Within r2SCAN meta-GGA, Zr5TiZn6 (Cmmm) is found to have a mean atomic volume of 18 Å^3/atom.

rhombohedral magnesium cobalt oxide MgCoO<sub>3</sub>(0001) surface (R-3, rhombohedral) (film 13.5 angstroms in thickness) was studied in GGA-PBEsol, where its net magnetic moment μ equals 0.2 Bohr magnetons per atom.

The (0 1 0) facet of monoclinic Ca<sub>3</sub>Pd<sub>4</sub>Sn<sub>2</sub> intermetallic (C2/m, monoclinic) (film 6.8 angstroms in thickness) was studied in GGA-PBEsol (remark: doubtful), where its N(E) within ~0.2 eV of E<sub>F</sub> equals 0.654 states/eV per atom.

Within r2SCAN meta-GGA, rhombohedral AgAsO<sub>3</sub>(11-20) surface (R-3, rhombohedral) (film 9.8 angstroms in thickness) is found to have an E<sub>vac</sub> − E<sub>VBM</sub> of 6.5 eV.

A neutral Sb vacancy (site 4 of 7) in triclinic indium gallium aluminum antimonide InGa<sub>3</sub>Al<sub>3</sub>Sb<sub>7</sub> (P1, triclinic) (28-site supercell, all Δμ = 0 relative to the elemental phases) was studied in DFT-LDA, where its formation enthalpy equals 2.9 eV.

monoclinic Zr<sub>8</sub>C<sub>3</sub>N<sub>2</sub>(1 1 0) surface (C2/m, monoclinic) (film 11.1 angstroms in thickness) was studied in r2SCAN meta-GGA, where its vacuum work function equals 3.1 eV.

trigonal SrMgAg<sub>2</sub>Ga<sub>2</sub> intermetallic (P-3m1, trigonal) was studied in GGA-PBEsol, where its single-crystal elastic constant C33 equals 81.76 GPa, its single-crystal elastic constant C44 equals 23.69 GPa, its Hill-averaged Poisson ratio equals 0.281, its longitudinal wave velocity of the polycrystalline aggregate equals 4.028 km/s, its transverse wave speed c<sub>T</sub> in a polycrystalline solid equals 2.223 km/s and its θ<sub>D</sub>^el equals 265.6 K.

Experiment gives SrGa2Te4 (I4/mcm) a band gap of 0.93 eV (powder, 295 K, diffuse reflectance). Within DFT-LDA, SrGa2Te4 (Cccm) is found to have a computed band gap E<sub>g</sub> of 0.4 eV.

Within r2SCAN meta-GGA, a neutral Ti vacancy in trigonal strontium scandium titanium oxide Sr<sub>3</sub>ScTi<sub>2</sub>O<sub>9</sub> (P-3m1, trigonal) (30-site supercell, all Δμ = 0 relative to the elemental phases) is found to have a formation enthalpy of 18.2 eV.

The (001) surface of BaScCuTe3 (P21/m) (9.2 Å film) was studied in r²SCAN+D3(BJ)-ATM+SOC (remark: doubtful: it includes the strain energy of another functional's geometry), where its γ<sub>surf</sub> equals 0.4 J m-2.

Within r2SCAN meta-GGA, Au on the Co site in tetragonal calcium cobalt antimonide CaCoSb<sub>2</sub> (P4/nmm, tetragonal) (1 out of 8) is found to have a near-E<sub>F</sub> spin polarization of -5.72 % and a largest single-site spin moment (m<sub>max</sub>) of 1.459 μ_B.

A neutral O interstitial defect in orthorhombic PtNi<sub>5</sub>Al<sub>6</sub> intermetallic (Pmmm, orthorhombic) (24-site supercell, all Δμ = 0 relative to the elemental phases) was studied in r²SCAN+rVV10, where its formation enthalpy equals -1.4 eV.